compound	symmetry	system	method	V/N [A^3/atom]	experiment
Mg₂STe	P3m1, #156	(112̄0)-plane biaxial strain: +2%	PBEsol	28.0	-
Mg₂SnGeN₄	Pc, #7	(001)-plane biaxial strain: +1%	PBEsol	13.0	-
Hf₃MoN₄	Cmmm, #65	-	r2SCAN+D3(BJ)-ATM	11.2	-
NiCu5	C2/m	-2% biaxial strain in the (001) plane	PET-OMAD-S (machine-learned potential)	10.8	-
LaPt₂B	P6₂22, #180	-	SevenNet-l3i5 (machine-learned potential)	17.9	volume 17.38 Å³/atom (diffraction)
B₆N₅P	P6̄m2, #187	pressure: 8 GPa	rev-vdW-DF2	8.9	-
TiNiAl₄	Amm2, #38	-	PET-OMat-S (machine-learned potential)	14.7	-
CdZnAsI	R3m, #160	-	PBE+D3(BJ)	30.5	-